DFT results

According to PET-MAD-S 1.6 (machine-learned potential), calcium lead selenide (CaPb3Se4) in Cmmm, no. 65 (remark: without LO-TO splitting) has a highest optical phonon frequency at Γ of 178 cm^-1.
According to HSE06, calcium aluminum fluoride (CaAlF6) in Fm-3m, no. 225 (under uniaxial strain of +1.5% in the [111] direction) (remark: without LO-TO splitting) has a highest optical phonon frequency at Γ of 587 cm^-1.
At the PET-MAD-S 1.6+D3(BJ) (machine-learned potential) level, YNbO4 (yttrium orthoniobate) in I4_1/amd, no. 141 (remark: without LO-TO splitting) shows a highest optical phonon frequency at Γ of 898 cm^-1. Experimentally, YNbO4 (M fergusonite (monoclinic), C2/c) has a highest zone-centre phonon of 815 cm⁻¹ (powder, Raman-active modes only, Raman spectroscopy).
At the SG4 level, rock-salt InP in Fm-3m (remark: without LO-TO splitting) shows a highest optical phonon frequency at Γ of 181 cm^-1. As measured, InP (zinc blende (B3), F-43m) has a highest zone-centre phonon of 306.9 cm⁻¹ (confocal micro-Raman).
At the SevenNet-l3i5 (machine-learned potential) level, MnNbVO6 in P1 (on the lattice of CuNbVO6) (remark: without LO-TO splitting) shows a highest optical phonon frequency at Γ of 893 cm^-1.
According to PBEsol, tin platinum oxide (SnPtO4) in Cmmm, no. 65 (remark: without LO-TO splitting) has a highest optical phonon frequency at Γ of 769 cm^-1.
According to r2SCAN, InAl2P2As in I-4m2 (-1.2% uniaxial strain along [110]) (remark: without LO-TO splitting) has a highest optical phonon frequency at Γ of 432 cm^-1.
According to r2SCAN, Ga4SiGe3O14 in R-3m, no. 166 (remark: without LO-TO splitting) has a highest optical phonon frequency at Γ of 996 cm^-1.
At the r2SCAN+rVV10 level, GeBi4Te7 in P-3m1, no. 164 (-3% biaxial (0001) strain at constant perpendicular cell length) (remark: without LO-TO splitting) shows a highest optical phonon frequency at Γ of 165 cm^-1.
At the SevenNet-l3i5 (machine-learned potential) level, niobium boride (Nb3B4) in Immm, no. 71 (remark: without LO-TO splitting) shows a highest optical phonon frequency at Γ of 730 cm^-1.
At the PBEsol level, lanthanum iridium phosphide (LaIr2P2) in I4/mmm, no. 139 (pressurized to 6 GPa) (remark: without LO-TO splitting) shows a highest optical phonon frequency at Γ of 398 cm^-1.
According to LDA, indium gallium aluminum antimonide (InGaAl3Sb5) in Imm2, no. 44 (remark: without LO-TO splitting) has a highest optical phonon frequency at Γ of 337 cm^-1.
At the r2SCAN level, hafnium tin oxide (HfSnO4) in Pmn2_1, no. 31 (remark: without LO-TO splitting) shows a highest optical phonon frequency at Γ of 693 cm^-1.
According to PET-OMAD-S (machine-learned potential), Mg2SiSe4 in Fd-3m, no. 227 (pressurized to 1.5 GPa) (remark: without LO-TO splitting) has a highest optical phonon frequency at Γ of 401 cm^-1.
According to HSE06, intermetallic V2Ni in Fmmm, no. 69 (ε_biax = -1% in the (010) plane) (remark: without LO-TO splitting) has a highest optical phonon frequency at Γ of 323 cm^-1.
At the HSE06 level, ordered ZnS0.25Se0.75 in P3m1, no. 156 (pressurized to 1.5 GPa) (remark: without LO-TO splitting) shows a highest optical phonon frequency at Γ of 322 cm^-1.
According to PBEsol, Ca2La4Sn2CN in I4/mmm (remark: without LO-TO splitting) has a highest optical phonon frequency at Γ of 400 cm^-1.
At the PBEsol level, YGaCO in R-3m (remark: without LO-TO splitting) shows a highest optical phonon frequency at Γ of 650 cm^-1.
According to PBEsol, AlGaN2 in R3m (remark: without LO-TO splitting) has a highest optical phonon frequency at Γ of 777 cm^-1.
At the EAM (force field) level, Ta10MoW in C2/m (+1.5% biaxial strain in the (001) plane) (remark: without LO-TO splitting) shows a highest optical phonon frequency at Γ of 195 cm^-1.
According to r2SCAN, cadmium mercury zinc sulfide (CdHg3Zn2S6) in P3m1, no. 156 (remark: without LO-TO splitting) has a highest optical phonon frequency at Γ of 332 cm^-1.
According to r2SCAN+D3(BJ), VSnS2Se2 in P-3m1, no. 164 (remark: without LO-TO splitting) has a highest optical phonon frequency at Γ of 374 cm^-1.
At the PET-MAD-S 1.6+D3(BJ) (machine-learned potential) level, PtCl3I in C2/m, no. 12 (ε_biax = -1.2% in the (001) plane) (remark: without LO-TO splitting) shows a highest optical phonon frequency at Γ of 329 cm^-1.
According to r2SCAN+rVV10, lithium technetium chloride (LiTcCl6) in C2/m, no. 12 (remark: without LO-TO splitting) has a highest optical phonon frequency at Γ of 368 cm^-1.